Simulation summary

cubic Cr2CoGa (#225), pressurized to 1.5 GPa | RPBE | net magnetization 1.48 μB per atom
trigonal Cr2Si (#164), -1.6% (11-20) biaxial strain | PBE (remark: doubtful) | net magnetization 0.58 μB per atom
orthorhombic Gd3Ni6Si4P2 (#71) | PBE+U | net magnetization 0.48 μB per atom
hexagonal ScMn6Ge6 (#191) | PBEsol | net magnetization 0.89 μB per atom
tetragonal K2NiO2 (#139), under biaxial strain of -3.6% in the (001) plane, other dimensions fixed | PBEsol | net magnetization 0.40 μB per atom
cubic VMn2Sn (#225) | revPBE (remark: doubtful) | net magnetization 0.25 μB per atom
monoclinic Co2OTe (#11) | PBE | net magnetization 0.00 μB per atom
D019 Fe3Sn (P63/mmc), spins alternating (0001) planes | LAK | net magnetization 0.00 μB per atom; vs experiment: Fe3Sn (P63/mmc): net moment 1.7 μB/atom (at 2 K, by SQUID magnetometry, on a single crystal)
La2ScFeO6 (Pm) | PBEsol | net magnetization 0.42 μB per atom
cubic Cr3Al2B (#213) | PBE | net magnetization 0.06 μB per atom
monoclinic ZrTi2CrC4 (#12), +1% (001) biaxial strain | PBEsol | net magnetization 0.16 μB per atom
orthorhombic MoFe2B4 (#71), ε_[001] = +1.5%, uniaxial | PBEsol | net magnetization 0.20 μB per atom
ScCuCr2S4 (P4/mmm), at 2.5 GPa | PBE | net magnetization 0.00 μB per atom
hexagonal MoVS2Te2 (#187) | LDA | net magnetization 0.08 μB per atom
monoclinic Fe3Co2Ni2 (#8), +3% (010) biaxial strain | PBEsol | net magnetization 1.81 μB per atom
tetragonal EuMnCoAs2 (#119), ε_[110] = +2.4%, uniaxial | PBEsol | net magnetization 1.36 μB per atom